Crystal & Space group & Case & observed & Method & Remark & Result \\
\hline
Ca4P2HBr & #166 & - & - & HSE06 & - & mean electron effective mass 0.57 m_e \\
Gd2Cu2AlGa5 & Amm2 & - & - & HSE06 & - & net magnetic moment 1.43 μB/atom \\
RbTe & #55 & +2.4% uniaxial strain along [100], other dimensions held & - & PBEsol & - & mean distance to the nearest neighbour 3.209 Å; shortest distance from Rb to its first shell of neighbours 3.579 Å; longest distance from Rb to its first shell of neighbours 3.972 Å \\
ScPd2Al3 & P6/mmm & - & - & HSE06 & - & formation energy -0.90 eV/atom \\
C5FeO5 & #15 & at 6 GPa & - & mBJ & - & calculated band gap 3.91 eV \\
La6CoSn2 & #189 & +1.5% biaxial strain in the (0001) plane & - & r2SCAN+rVV10 & - & volume 30.7 Å³/atom \\
CrRePt6 & #123 & - & - & rMS-RPBEl & - & density of states within about 0.2 eV of the Fermi level 0.854 states/eV per atom; spin polarisation near the Fermi level 24.39 %; largest spin moment on one atom 3.393 μB \\
YSc3O6 & #148 & - & - & HSE12s & - & volume 13.1 Å³/atom \\
MgSc3Pt2 & #123 & - & - & MS2 & - & density of states within about 0.2 eV of the Fermi level 0.606 states/eV per atom \\
SnPtO4 & #109 & - & - & TM & - & volume 11.7 Å³/atom \\
Ge2CuS3 & #164 & - & - & PBEsol & - & density of states within about 0.2 eV of the Fermi level 0.362 states/eV per atom \\
In3Al4P4Bi3 & #160 & - & - & MACE-MPA-0 (machine-learned potential) & - & formation energy -0.20 eV/atom \\
C4H12I2CuN20 & #104 & - & - & r2SCAN+D3(BJ) & - & calculated band gap 1.07 eV \\
URh2Si2 & #69 & +2.25% biaxial strain in the (110) plane, other dimensions held & - & r2SCAN & - & net magnetic moment 0.00 μB/atom \\
CsAgCdS2 & #13 & - & CsAgCdS2 (alloy, I4/mmm): band gap = 2.42 eV (diffuse reflectance) & PBEsol & doubtful: it relaxed to a cell whose proportions differ from the given one's by over 8% & calculated smallest direct gap 2.171 eV \\
Ta2Se & #129 & -2% biaxial strain in the (001) plane & - & r2SCAN+D3(BJ) & - & density of states within about 0.2 eV of the Fermi level 0.663 states/eV per atom; mean in-plane stress, positive in tension -7.464 GPa \\